Calculated properties

Formula & Space group & Method & Volume per atom [Å³ per atom] & experiment \\
\hline
Na$_{2}$AgAs & Cmcm & r2SCAN+rVV10 & 22 & Na2AgAs (C2221): volume 22.60 Å³/atom (diffraction) \\